## cubic ZrN, +0.75% uniaxial strain along [001]
GGA-PBEsol results
lowest q = 0 optical phonon frequency ν_opt (minus sign if imaginary): 480.1 cm⁻¹

## rock-salt TmAs
MACE-MPA-0 (machine-learned potential) results
V/N: 23.8 Å³ per atom
experiment: volume = 23.28 Å³/atom (diffraction)

## TaNbC (P3̄m1, No. 164), +1.5% biaxial strain in the (11-20) plane
GGA-PBE results
lowest q = 0 optical phonon frequency ν_opt (minus sign if imaginary): 70.02 cm⁻¹

## Cs₂Ni₃P₂I₂ (Fmm2, No. 42), at 2 GPa
r²SCAN results
calculated E_g^dir: 1.310 eV

## RbInZr₂O₆ (I4̄2m, No. 121), at 4 GPa
revPBE results
V/N: 13.7 Å³ per atom

## CdSiN₂ (P6̄m2, No. 187)
LDA results
V/N: 13.8 Å³ per atom

## In₃GaSe₄ (P3m1, No. 156), +1% biaxial strain in the (10-10) plane
PBE+D3(BJ) results
V/N: 28.5 Å³ per atom

## CoNi4Si10 (R-3m), +1.5% uniaxial strain along [0001], other dimensions held
GFN1-xTB (tight binding) results
E(ε) − E(0): 1.482 meV/atom
σ (uniaxial, tension positive): 1.770 GPa

## In₂SeS (Pmn2₁, No. 31)
LDA results
harmonic mean of the directional hole effective masses: 0.588 m0

## Pt3Zn3Sn2 (P-6m2), +3% biaxial strain in the (0001) plane, other dimensions held
GGA-PBEsol results
average nearest-neighbor distance ⟨d_NN⟩: 2.711 Å
d_min(Sn–first shell): 2.789 Å
distance from Sn to its farthest first-shell neighbor: 3.128 Å

## NiFe (R-3m), +1.6% biaxial strain in the (0001) plane
GGA-PBE results
V/N: 11.6 Å³ per atom
experiment: unstrained NiFe (P4/mmm): volume = 11.49 Å³/atom (diffraction)

## Mo₅B₂Si (I4/mcm, No. 140), at 15 GPa
GGA-PBE results
near-Fermi-level density of states (DOS, window half-width ≈ 0.4 eV): 0.572 states/eV per atom

## Ta₃AlC₂ MAX phase
r²SCAN results
V/N: 13.2 Å³ per atom
experiment: volume = 13.32 Å³/atom (293 K, diffraction)

## MnCr2O4 (F-43m), +2% biaxial strain in the (001) plane
PBEsol+U results
net magnetization: 0.86 μB per atom
experiment: unstrained MnCr2O4 (spinel, Fd-3m): saturation moment per atom = 0.166 μB (0 K)

## GaAl3 (C2/m), +3% biaxial strain in the (001) plane, other dimensions held
GGA-PBE results
near-Fermi-level density of states (DOS, window half-width ≈ 0.2 eV): 0.415 states/eV per atom
E(ε) − E(0): 13.29 meV/atom
direction-averaged in-plane stress σ_ip (positive for tension): 3.907 GPa

## In₃ScAl₂N₆ (P31m, No. 157)
r²SCAN results
C13: 103.3 GPa
C33: 279.9 GPa
C44: 63.83 GPa
ν (Hill average): 0.313
polycrystalline longitudinal elastic wave velocity v_l: 6.866 km s⁻¹
polycrystalline transverse sound velocity: 3.584 km s⁻¹

## Ta₂NbC₃ (C2/m, No. 12), +1.6% uniaxial strain along [001]
GGA-PBE results
V/N: 11.3 Å³ per atom

## NbW3S7Se (Pm), +2% biaxial strain in the (001) plane, other dimensions held
PBE+D3(BJ) results
average nearest-neighbor distance ⟨d_NN⟩: 2.435 Å
d_min(W–first shell): 2.414 Å
distance from W to its farthest first-shell neighbor: 2.554 Å

## CaMgAsBr (Pmm2, No. 25), at 3 GPa
LDA results
V/N: 22.3 Å³ per atom

## ZrSnSe₄, two-dimensional crystal, +1.5% biaxial strain in its plane
HSE results
calculated E_gap: 0.46 eV

## CdZnSe₂ (P3m1, No. 156)
GGA-PBEsol results
G_VRH: 19.27 GPa
VRH-averaged elastic modulus E: 51.88 GPa
C11: 80.42 GPa
C12: 43.73 GPa
C13: 38.55 GPa

## MgBi₂TiO₆ (R3, No. 146), +1.6% biaxial strain in the (0001) plane, other dimensions held
LDA results
CBM effective mass: 0.97 m0

## Ti₂AuCuSi₄ (P4̄m2, No. 115), at 5 GPa
GGA-PBE results
near-Fermi-level density of states (DOS, window half-width ≈ 0.2 eV): 0.450 states/eV per atom

## PbHfMoO₆ (F4̄3m, No. 216)
PET-MAD-S 1.6 (machine-learned potential) results
V/N: 14.0 Å³ per atom